Computed values

* Ba4PtSI2 [P2/m, monoclinic]: PBEsol mean density of states in a window of roughly ±0.2 eV centred on EF 0.803 states/eV per atom
* Ni2Al3 intermetallic [P-3m1, trigonal], on the lattice of Rh2Al3: TPSS mean density of states in a window of roughly ±0.2 eV centred on EF 0.291 states/eV per atom
* Hf2Co6B [Fm-3m], +0.75% biaxial strain in the (001) plane: SCAN mean density of states in a window of roughly ±0.2 eV centred on EF 0.265 states/eV per atom, spin polarisation in the vicinity of the Fermi level -86.57 %, highest spin moment of any atom 0.781 μ_B
* NiZn2Al [P63/mmc]: PBEsol atomic volume 13.5 A^3/atom
* CdAg3 [P63/mmc], -1.5% biaxial strain in the (0001) plane: vdW-DF mean density of states in a window of roughly ±0.2 eV centred on EF 0.235 states/eV per atom
* CI5NS2 [P-1, triclinic]: HSE06+D3 (remark: doubtful: two programs disagree under rev-vdW-DF2) harmonic average of the effective mass of holes over crystal directions 3.225 m_e
* Ni2PbGa2 intermetallic [P63/mmc, hexagonal]: MACE-MPA-0 (machine-learned potential) atomic volume 17.6 A^3/atom
* Cu4O3 [I41/amd], -2.4% biaxial strain in the (110) plane, other dimensions held: HSE06 net magnetization 0.29 μB per atom
* LaLuCl2Br4 [C2]: r2SCAN+D3(BJ) theoretical smallest valence-to-conduction band gap at the same k-point 4.342 eV
* HgIn4As4Se [R3m, rhombohedral], +2.25% shear strain between [0001] and [1-100]: vdW-DF2 strain energy Es 0.775 meV per atom, shear stress τ 0.338 GPa
* lead indium tin oxide PbIn2SnO6 [R-3, rhombohedral]: r2SCAN elastic stiffness c33 122.7 GPa, elastic stiffness c44 28.37 GPa, VRH Poisson's ratio 0.295, longitudinal sound velocity vl (polycrystalline) 4.875 km/s, polycrystalline transverse sound velocity 2.628 km/s, θD from the mean sound velocity 347.7 K
* zirconium ruthenium nitride ZrRu2N [P4/nmm, tetragonal]: PBEsol+SOC net magnetization 0.08 μB per atom
* KErS2 [P63/mmc]: PBEsol net magnetization 0.75 μB per atom
* calcium lithium phosphide CaLi4P2 [R-3m, rhombohedral]: PET-MAD-S 1.6 (machine-learned potential) elastic stiffness c44 31.39 GPa, VRH Poisson's ratio 0.155, longitudinal sound velocity vl (polycrystalline) 7.315 km/s, polycrystalline transverse sound velocity 4.676 km/s, θD from the mean sound velocity 599.2 K
* Pb3SiC [Cm, monoclinic]: MS-B86bl mean density of states in a window of roughly ±0.2 eV centred on EF 0.252 states/eV per atom
* AgFeSnSe4 [Imma]: PBEsol heat of formation -0.26 eV/atom
* Cr2S2ClI [Pmm2]: LDA highest spin moment of any atom 2.747 μ_B
* francium cesium gold selenide FrCsAu6Se4 [C2/m, monoclinic], +2.4% biaxial strain in the (010) plane: HSE06 atomic volume 35.7 A^3/atom
* Ti2W2Cu3 [P3m1]: r2SCAN heat of formation 0.06 eV/atom
* δ-Pd2Al3 [P-3m1, trigonal], +1% uniaxial strain along [1-100]: r2SCAN a-axis lattice constant 4.246 Å, c-axis lattice parameter 5.150 Å, ρ 6.111 g/cm3, mean distance to the closest neighbouring atom 2.528 Å, shortest Al–neighbor distance in the first coordination shell 2.519 Å, maximum first-shell bond length around aluminum 3.071 Å [measured: unstrained Pd2Al3 (P-3m1): a = 4.227, c = 5.167 Å; unstrained Pd2Al3 (P-3m1): density = 6.132 g/cm³ (X-ray)]
* B2 PbTe: r2SCAN atomic volume 31.7 A^3/atom [measured: PbTe (Fm-3m): volume = 33.60 Å³/atom (diffraction)]
* FrK2AgAu2P2 [C2/m, monoclinic]: HSE06 theoretical smallest valence-to-conduction band gap at the same k-point 1.548 eV, median photon energy of the optical transitions 4.405 eV
* Cs3Rb2CuBiSb [R3m, rhombohedral], at 2 GPa: r2SCAN theoretical Eg 1.52 eV
* Ni4CoAl5 intermetallic [P4/mmm, tetragonal]: r2SCAN+rVV10 theoretical Eg 0.00 eV